{"formula": "tetragonal Mg3W5Ag2", "sg": "P4/mmm, no. 123", "xc": "r²SCAN", "atomic volume [A^3/atom]": 17.0}
{"formula": "trigonal CaZnHf2N4", "sg": "P3m1, no. 156", "xc": "r²SCAN", "calculated density [g/cm^3]": 8.59, "formation energy with respect to competing phases [meV/atom]": 11, "cohesion energy [eV atom⁻¹]": 5.91, "Fermi-level density of states [per eV per atom]": 0.04}
{"formula": "triclinic CsGa3Te8Cl12", "sg": "P1, no. 1", "xc": "DD-r2SCANH with spin-orbit coupling", "DD-r2SCANH minimum direct gap minus fundamental gap [eV]": 0.00}
{"formula": "PtTi2O6", "sg": "Cmmm", "xc": "r²SCAN", "E_f [eV atom⁻¹]": -2.41}
{"formula": "orthorhombic TiGe2O6", "sg": "Pnnm, no. 58", "xc": "r2SCAN+U", "B0 [GPa]": 245}
{"formula": "monoclinic BiAl3O6", "sg": "C2/c, no. 15", "xc": "r2SCAN+rVV10", "atomic volume [A^3/atom]": 11.1}
{"formula": "trigonal W2RuC", "sg": "P-3m1, no. 164", "xc": "r²SCAN", "E_f [eV atom⁻¹]": 0.04}
{"formula": "trigonal S (sulfur)", "sg": "P3_221, no. 154", "measured": "S (Fddd): Young's modulus 19.5 GPa; S (amorphous, glassy): shear modulus 2.1 GPa (273 K)", "xc": "r2SCAN+D4", "shear modulus [GPa]": 10, "E [GPa]": 25}
{"formula": "Rh2FeIn", "sg": "Fm-3m", "xc": "r²SCAN", "E_f [eV atom⁻¹]": -0.36}
{"formula": "rhombohedral Na3VO4·3H2O", "sg": "R3, no. 146", "xc": "r²SCAN", "B0 [GPa]": 47}
{"formula": "orthorhombic BiGaO3", "sg": "Pmc2_1, no. 26", "xc": "r²SCAN", "shear modulus [GPa]": 57, "E [GPa]": 145}
{"formula": "orthorhombic Y2GaP3", "sg": "Imm2, no. 44", "xc": "r2SCAN+rVV10", "atomic volume [A^3/atom]": 22.0}
{"formula": "orthorhombic LaTa2NbN6", "sg": "P2_12_12_1, no. 19", "xc": "r²SCAN", "calculated energy gap [eV]": 1.48}
{"formula": "WO2", "sg": "Pnma", "case": "(101) surface", "measured": "WO2 (P21/c): work function 4.95 eV", "xc": "r²SCAN", "E_vac − EF [eV]": 6.05}
{"formula": "Ti4Te5", "sg": "C2/m", "xc": "r2SCAN+rVV10", "remark": "the magnetic order is undecided", "net magnetization [μB/atom]": 0.22}
{"formula": "cubic MgHfIrAl(111) slab", "sg": "F-43m, no. 216", "xc": "r²SCAN", "remark": "may be polar", "surface energy σ [J/m²]": 1.92}
{"formula": "Pr2Co2O7", "sg": "Fd-3m", "xc": "r2SCAN+U", "remark": "4f levels left out", "calculated minimum direct band gap [eV]": 0.75}
{"formula": "monoclinic AlGeBi", "sg": "Pm, no. 6", "xc": "r2SCAN+rVV10", "E_f [eV atom⁻¹]": 0.06}
{"formula": "tetragonal SiTe2 (silicon ditelluride)", "sg": "I-42d, no. 122", "xc": "r2SCAN+rVV10", "atomic volume [A^3/atom]": 33.2}
{"formula": "monoclinic Cu2ZnMn(AsO4)2", "sg": "C2/m, no. 12", "xc": "r2SCAN+U", "highest magnetic moment on any atom [μ_B]": 4.23, "Js [T]": 0.00, "FM stabilisation energy against the most favourable competing order [meV per magnetic atom]": -2}
{"formula": "α-tin monoxide", "sg": "P4/nmm, no. 129", "xc": "r²SCAN", "net magnetization [μB/atom]": 0.00}
{"formula": "monoclinic CaZnSnN2", "sg": "P2_1/m, no. 11", "xc": "r²SCAN", "net magnetization [μB/atom]": 0.00}
{"formula": "monoclinic Cu2TiO3", "sg": "C2/m, no. 12", "xc": "r2SCANh", "calculated energy gap [eV]": 1.61}
{"formula": "tetragonal La5Mn3N8", "sg": "P4/mmm, no. 123", "xc": "r2SCAN with spin-orbit coupling, self-consistent", "MAE per unit volume K in r2SCAN with self-consistent spin-orbit coupling [MJ/m³]": 0.18, "MAE per magnetic atom (r2SCAN, self-consistent) [meV]": 0.090}
{"formula": "hexagonal VWC2", "sg": "P6_3/mmc, no. 194", "xc": "r²SCAN", "net magnetization [μB/atom]": 0.00}
{"formula": "AcCuO2", "sg": "R-3m", "xc": "HSE06", "calculated energy gap [eV]": 3.87}
{"formula": "cubic ScTiIr2", "sg": "Fm-3m, no. 225", "xc": "r²SCAN", "E_f [eV atom⁻¹]": -0.95}
{"formula": "tetragonal Sr2CaSi2O7", "sg": "P-42_1m, no. 113", "xc": "r²SCAN", "net magnetization [μB/atom]": 0.00}
{"formula": "monoclinic Fe2SeS2", "sg": "C2/c, no. 15", "xc": "r2SCAN+rVV10", "atomic volume [A^3/atom]": 18.8}
{"formula": "monoclinic ScCoNi3As4", "sg": "P2_1/m, no. 11", "xc": "r2SCAN+rVV10", "calculated density [g/cm^3]": 7.35, "formation energy with respect to competing phases [meV/atom]": 117, "cohesion energy [eV atom⁻¹]": 4.49, "Fermi-level density of states [per eV per atom]": 0.46}
{"formula": "NiAs-type manganese(II) oxide", "sg": "P6_3/mmc, no. 194", "measured": "MnO (Fm-3m): formation enthalpy -385.2 kJ/mol, or -1.996 eV/atom (powder, tabulated thermochemical value)", "xc": "r2SCAN+U", "E_f [eV atom⁻¹]": -1.86}
{"formula": "triclinic Rb3K11(Se3)(PO4)4", "sg": "P1, no. 1", "xc": "r²SCAN", "E_f [eV atom⁻¹]": -2.16}